DFT results

r2SCAN gives YMnB (P4/nmm) a bulk modulus of 78 GPa.

r2SCAN gives orthorhombic NbRh3Ta2(001) surface (Pmma) a surface formation energy of 2.41 J/m^2.

HSE06 gives Y3TaO7 (C2221) an ion-clamped dielectric constant of 3.94, a frequency of the softest optical mode at the Brillouin-zone center of 89 cm⁻¹ and a highest zone-centre phonon wavenumber with the longitudinal-optical (LO) correction of 908 cm⁻¹.

r2SCAN+rVV10 gives cubic N12OP6Zn4(100) surface (I-43m) an EA (semi-local DFT) of 3.25 eV and an IE (semilocal DFT) of 6.73 eV.

r2SCAN+rVV10 gives hexagonal O4SbTl3 (P6_3) an average volume per atom of 21.3 Å³/atom.

r2SCAN gives monoclinic AlGe3Ni4 (Cm) a mass per unit volume of 7.57 g/cm³, an energy above the lowest-energy combination of other phases of 51 meV per atom, a cohesive energy (E_coh) of 4.55 eV atom⁻¹ and an electronic density of states at the Fermi level N(E_F) of 0.46 per eV per atom.

r2SCAN gives orthorhombic C3HfTa2(010) surface (Immm) (remark: on (010), next to C and Hf) a dissociation barrier of adsorbed H2 (r2SCAN) of 0.70 eV, a DFT-r2SCAN reaction barrier for H2 dissociation starting from the free molecule and clean surface of 0.53 eV, a final-state energy for H2 dissociation onto adjacent sites (r2SCAN) of 0.37 eV and a r2SCAN transition-state energy for H2 dissociation of 0.53 eV.

r2SCAN gives tetragonal GaO4V (I-4) a mass per unit volume of 2.64 g/cm³, an energy above the lowest-energy combination of other phases of 40 meV per atom and a cohesive energy (E_coh) of 5.41 eV atom⁻¹.

As measured, Ba3Sn5 (Cmcm) has a volume of 34.51 Å³/atom (diffraction). r2SCAN gives Ba3Sn5 (Cmcm) an average volume per atom of 35.6 Å³/atom.

RPBE predicts that hexagonal B2Gd3Ni7(0001) surface (P6_3/mmc) has a RPBE-calculated oxygen adsorption energy ΔE_O* of -2.586 eV.

r2SCAN gives triclinic FeLa4Ni3O12 (P-1) an elongation ratio of the Wulff shape of 1.02, a Wulff shape flatness of 1.043, a weighted surface energy of the Wulff shape of 1.18 J/m^2, a 5 nm particle formation energy of -2.454 eV atom⁻¹ and a sphericity of the equilibrium crystal shape of 0.91.

r2SCAN+rVV10 predicts that the (02-27) surface of Ba3Y4O9 (R-3) (remark: about 0.6 eV more on a face of like energy; the crystal distorts in a learned potential) has an EA (semi-local DFT) of 0.06 eV and an IE (semilocal DFT) of 4.18 eV.

r2SCAN predicts that Ba24Pt3Ti20GeO72 (P3m1) has an average volume per atom of 13.3 Å³/atom.

r2SCAN gives monoclinic AlBi5GeO12 (C2) a bulk modulus of 116 GPa.

r2SCAN predicts that a sulfur interstitial defect (S_i) in orthorhombic InN2Zr4 (Cmcm) has a lattice volume expansion due to a single sulfur interstitial of 19.6 Å³ and a net spin moment change of the simulation cell after inserting one sulfur atom of 0.00 μB.

HSE06 gives monoclinic GeLiO5Ta (C2/c) a formation energy per atom of -2.41 eV atom⁻¹.

r2SCAN gives triclinic FO32PSi3Zr12 (P1) (spin-restricted) a calculated electronic band gap of 3.96 eV.

r2SCANh gives Ag16Ga7AlB8S32 (I-4) a calculated electronic band gap of 2.86 eV.

r2SCAN predicts that L12 Pd3Sc(111) surface (Pm-3m) has a surface formation energy of 1.64 J/m^2.

r2SCAN predicts that orthorhombic O4SnZr (Cmmm) has an ion-clamped dielectric constant of 4.32, a frequency of the softest optical mode at the Brillouin-zone center of 125 cm⁻¹, a highest zone-centre phonon wavenumber with the longitudinal-optical (LO) correction of 764 cm⁻¹ and an average frequency ω_avg of the polar lattice vibrations of 266 cm⁻¹.

r2SCAN predicts that tetragonal AlBCu2O4 (I-4) has a mass per unit volume of 5.05 g/cm³, an energy above the lowest-energy combination of other phases of 197 meV per atom and a cohesive energy (E_coh) of 5.48 eV atom⁻¹.

r2SCAN+U gives orthorhombic Dy2MnO7Sb (Imma) (remark: 4f moments left out; the magnetic order is undecided) a maximum local magnetic moment of 3.42 μB, a volume magnetization μ_0M of 0.00 T and an energy advantage of parallel spin alignment over the best alternative arrangement of -1 meV per magnetic atom.

r2SCAN gives monoclinic PPd6(001) surface (P2_1/c) a workfunction of 4.45 eV.

HSE06 predicts that orthorhombic Ca2CdP2 (Cmc2_1) has a formation energy per atom of -1.01 eV atom⁻¹.